Calculated properties

[GGA-PBEsol] Zn2STe (P-4m2), -1.5% biaxial strain in the (001) plane: Hill shear modulus = 27.61 GPa, aggregate Young's modulus Y (VRH) = 72.70 GPa, c11 = 114.5 GPa, c12 = 31.36 GPa, c13 = 52.57 GPa
[PET-OMAD-S (machine-learned potential)] wurtzite zinc sulfide (P6_3mc, hexagonal): Hill shear modulus = 35.03 GPa, aggregate Young's modulus Y (VRH) = 91.01 GPa, c11 = 125.5 GPa, c12 = 56.34 GPa, c13 = 42.44 GPa, c33 = 145.3 GPa; vs experiment: shear modulus 33.3 GPa (single crystal), Young's modulus 87.3 GPa (single crystal), C11 131.2 GPa, C12 66.3 GPa, C13 50.9 GPa, C33 140 GPa (single crystal, ultrasonic)
[GGA-PBE] B1 silver chloride: Hill shear modulus = 7.07 GPa, aggregate Young's modulus Y (VRH) = 20.09 GPa, c11 = 54.50 GPa, c12 = 37.25 GPa, c44 = 6.18 GPa, ν_VRH = 0.422; vs experiment: shear modulus 7.1 GPa, Young's modulus 19.98 GPa (face centered cubic), C11 75.8 GPa (at a low temperature, from ultrasonic speeds of sound, on a single crystal), C12 36.1 GPa (cubic, single crystal, 298 K), C44 6.24 GPa (NaCl type, single crystal, 300 K, adiabatic), Poisson's ratio 0.414 (isotropic average of measured elastic constants)
[PET-OMAD-S (machine-learned potential)] HfNbC2 (P4/mmm, tetragonal), 1 + 1 superlattice: Hill shear modulus = 160.0 GPa, aggregate Young's modulus Y (VRH) = 396.6 GPa, ν_VRH = 0.239, polycrystalline longitudinal sound velocity = 6.639 km/s, polycrystalline transverse sound velocity = 3.885 km/s, Debye characteristic temperature from elastic data = 567.1 K